DFT results

crystal  symmetry  system  measured  functional  remark  result
NaAg4Cl5  I4/mmm  (100) surface, 3.9 Å film  -  HSE  -  CBM depth below vacuum 3.47 eV
Mg3Ga  P-6m2  (11-20) surface, 9.5 Å film  -  GGA-PBEsol  -  workfunction 3.52 eV
Ag1 I1 In2 Te3  P1, triclinic  V_Te (q = 0) (next to 3 In), 28-atom cell, μi = μi(pure element)  -  DFT-LDA  doubtful: it includes the strain energy of another functional's geometry  defect formation energy 2.07 eV
Ir1 Mg1 Zn1  I4mm, tetragonal  (110) face, 17.8-Å-thick slab  -  HSE  -  workfunction 4.30 eV
Ge1 Ru6 Si3 W2  I4mm, tetragonal  -  -  PET-OMat-S (machine-learned potential)  -  G_Hill 115.0 GPa; Hill-averaged Young's modulus 300.4 GPa; highest Γ-point phonon frequency of the simulation cell 379.2 1/cm; formation energy referenced to the P4/mmm phases of WRu3Si2 and WRu3Ge2 9.659 meV/atom; Poisson's ratio (Hill) 0.306; polycrystalline P-wave velocity 5.975 km s⁻¹
Ag1 Au1 Cu2  Pmmm, orthorhombic  Cu_Ag (q = 0), 32-atom cell, μi = μi(pure element)  -  r²SCAN  -  defect formation energy 0.01 eV
Al2 Ba1 Mg6  P4/mmm, tetragonal  Au_Mg (14-fold site), 2.08% Au substitution  -  GGA-PBEsol  -  near-Fermi-level density of states (DOS, window half-width ≈ 0.4 eV) 0.450 states/eV per atom
Mo1 Nb3 W4  P4mm, tetragonal  -  -  GGA-PBEsol  -  near-Fermi-level density of states (DOS, window half-width ≈ 0.2 eV) 0.561 states/eV per atom; G_Hill 100.3 GPa; Hill-averaged Young's modulus 266.4 GPa; single-crystal elastic constant C11 435.2 GPa; single-crystal elastic constant C12 177.8 GPa; single-crystal elastic constant C13 170.6 GPa
Rb1 Se2 Ti1  C2/c, monoclinic  -  -  HSE03  -  largest single-site spin moment (m_max) 0.878 μB
RhBi2  P21/c  -  volume 24.14 Å³/atom (diffraction)  GGA-PBEsol  -  mean atomic volume 24.2 Å³ per atom
Rh1 Zn15  P312, trigonal  V_Zn (q = 0) (site 2 of 5), 48-site supercell, μ_Rh at the Rh-rich limit  -  SevenNet-l3i5 (machine-learned potential)  -  defect formation energy -0.11 eV
Au1 Mg4 Pd3  R-3m, rhombohedral  -  -  EAM (force field)  -  frequency of the lowest Γ-point optical mode (negative values denote imaginary frequencies) 64.62 1/cm
Br1 Cl1 Co2 Te2  Pmm2, orthorhombic  sheet, 1-layer  -  r²SCAN  doubtful  workfunction 6.36 eV
Cr1 Ni1 P2 Sr1  I-4m2, tetragonal  (100) face, 15.2-Å-thick slab  -  MACE-MPA-0 (machine-learned potential)  -  specific surface energy 1.29 J/m2
Cr2Rh2C  R-3m  -  -  r²SCAN  -  near-Fermi-level density of states (DOS, window half-width ≈ 0.2 eV) 0.842 states/eV per atom
As1 Sb1 Te3  Pnma, orthorhombic  I_Te (next to 1 As and 2 Sb), site fraction 1/24  -  vdW-DF  -  theoretical largest spacing between adjacent energy levels near the Fermi level 0.206 eV; theoretical E_LUMO − E_HOMO 0.000 eV
S2 Se4 Sn2 Ta1  P3m1, trigonal  -  -  r2SCAN+D3(BJ)  -  near-Fermi-level density of states (DOS, window half-width ≈ 0.4 eV) 0.239 states/eV per atom
Ir1 Lu5 O12 Sc1  P1, triclinic  -  -  r²SCAN  doubtful  orientationally averaged effective hole mass (harmonic average) 2.619 mₑ
Au4 In1 Sn2  Pbam, orthorhombic  (010) face, 10.4-Å-thick slab  -  HSE  -  workfunction 4.45 eV
CaMg2PAs  P3m1  neutral P-on-As antisite, 45-atom cell, from the pure elements  -  HSE  doubtful: it includes the strain energy of another functional's geometry  defect formation energy 0.04 eV
Al2 B2 Fe2 Pd1  Cmmm, orthorhombic  V_B (q = 0), 35 atoms per supercell  -  HSE  -  near-Fermi-level density of states (DOS, window half-width ≈ 0.4 eV) 0.211 states/eV per atom; spin polarization P close to the Fermi level 3.75 %; largest single-site spin moment (m_max) 2.005 μB
Ti3AgS6  P-31c  Se substituting for S, 1 in 24  -  r2SCAN+SOC  doubtful: it includes the strain energy of another functional's geometry  substitution energy 0.40 eV
Au4 Ca3 Y1  Im-3m, cubic  Na_Ca, site fraction 1/12  -  r²SCAN  -  near-Fermi-level density of states (DOS, window half-width ≈ 0.4 eV) 0.602 states/eV per atom
HfNiAl  P-62m  neutral Hf vacancy, 27-atom cell  -  r²SCAN  -  near-Fermi-level density of states (DOS, window half-width ≈ 0.4 eV) 0.509 states/eV per atom
Ba1 In1 P1  P4/nmm, tetragonal  (100) face, 11.3-Å-thick slab  -  GGA-PBEsol  -  specific surface energy 0.61 J/m2
HgZn2S2Te  P3m1  -  -  BEEF-vdW  doubtful: it includes the strain energy of another functional's geometry  formation enthalpy -0.42 eV/atom
Ag3 C6 K2 N6 Na1  P-31m, trigonal  Na_Ag (q = 0), 36-atom cell, μi = μi(pure element)  -  r2SCAN+rVV10  -  defect formation energy -1.32 eV
sodium bismuthide  P-3c1, trigonal  (10-11) face, 10.3-Å-thick slab  -  GGA-PBEsol  -  IP 3.31 eV
Ge1 Mn6 V5  Cmmm, orthorhombic  (010) face, 18.1-Å-thick slab  -  r2SCAN+rVV10  doubtful  near-Fermi-level density of states (DOS, window half-width ≈ 0.2 eV) 0.477 states/eV per atom; spin polarization P close to the Fermi level 12.16 %; largest single-site spin moment (m_max) 3.556 μB
Bi2 Ga1 Hf1 Zr5  Amm2, orthorhombic  -  -  r²SCAN  -  S-wave velocity of the polycrystalline material 2.489 km s⁻¹; Debye temperature from elastic wave velocities 291.6 K
Co1 Fe3 Ni3 Pt1  Fmmm, orthorhombic  Cu_Ni (site 1 of 3), 16.7% Cu substitution  -  optB88-vdW  doubtful  total spin magnetic moment of the cell 23.09 μB
Y3Rh2NiIn3  P-62m  (10-10) surface, 12.8 Å film  -  r²SCAN  -  near-Fermi-level density of states (DOS, window half-width ≈ 0.2 eV) 0.645 states/eV per atom